With r2SCAN meta-GGA, we obtain for ilmenite-type lithium metaniobate (+2.25% axial strain in the [1-100] direction) a V/N of 11.2 Å^3/atom. As measured, unstrained LiNbO3 (R-3) has a volume of 11.26 Å³/atom (diffraction). With DFT (PBEsol), we obtain for CoCdCsH6 (space group P312, #149) (at a pressure of 9 GPa) a V/N of 11.1 Å^3/atom. With PET-OMat-S (machine-learned potential), we obtain for Al6Co6Ti (space group Immm, #71) (remark: without LO-TO splitting) a highest phonon wavenumber at q = 0 (without LO–TO splitting) of 412 cm⁻¹. With PET-OMat-S (machine-learned potential), we obtain for tetragonal calcium titanium trioxide perovskite (-2.25% axial strain in the [001] direction) a V/N of 11.4 Å^3/atom. Experiment gives unstrained CaTiO3 (I4/mcm) a volume of 11.76 Å³/atom (298 K, diffraction). Calculations on dinickel germanide (Ni2Ge) (space group P63/mmc, #194) with r2SCAN meta-GGA yield a mean density of states in a window of roughly ±0.2 eV centred on EF of 0.586 states/eV per atom. With DFT (PBEsol), we obtain for NbTiO4 (space group I-4m2, #119) a V/N of 12.1 Å^3/atom. With DFT (PBEsol), we obtain for AlCuCo (space group I4mm, #107) (remark: without LO-TO splitting) a highest phonon wavenumber at q = 0 (without LO–TO splitting) of 329 cm⁻¹. With DFT (PBEsol), we obtain for Mg2AlBiO6 (space group R3) (+1.6% biaxial strain in the (0001) plane, other dimensions held) (remark: doubtful) a harmonic mean of the directional hole effective masses of 2.191 m_e. With DFT (PBEsol), we obtain for Ta2MnSe4 (space group C2/m, #12) a mean density of states in a window of roughly ±0.2 eV centred on EF of 0.465 states/eV per atom, a spin polarisation of the electronic states near the Fermi level of 5.38 % and a maximum spin magnetic moment on a single atom of 3.912 Bohr magnetons. With DFT (PBEsol), we obtain for VSiC2 (space group P3m1, #156) a formation enthalpy of 0.04 eV/atom. With r2SCAN meta-GGA, we obtain for AuPd (space group Imma, #74) a relative energy E_rel (reference: R-3m ordering) of -9.394 meV per atom. Calculations on WPb3O6 (space group Fm-3m, #225) (at a pressure of 1.5 GPa) with r2SCAN meta-GGA yield a V/N of 15.7 Å^3/atom. With mBJ, we obtain for H6InGaN2F6 (space group Cm, #8) ((001) plane strained biaxially by +2%, remaining dimensions unchanged) a conduction-band effective mass of 0.72 m_e. With rMS-RPBEl, we obtain for AlNiRhMn (space group Pmmm, #47) a mean density of states in a window of roughly ±0.2 eV centred on EF of 0.330 states/eV per atom, an average Fermi velocity of 4.966 10⁵ m/s, a spin polarisation of the electronic states near the Fermi level of 21.85 % and a maximum spin magnetic moment on a single atom of 3.681 Bohr magnetons. Calculations on Al4GaBSb6 (space group P3m1, #156) with HSEsol yield a V/N of 26.8 Å^3/atom. With HSE06 hybrid DFT, we obtain for La3Cu2Sn4 (space group C2/m) a calculated bandgap of 0.00 eV.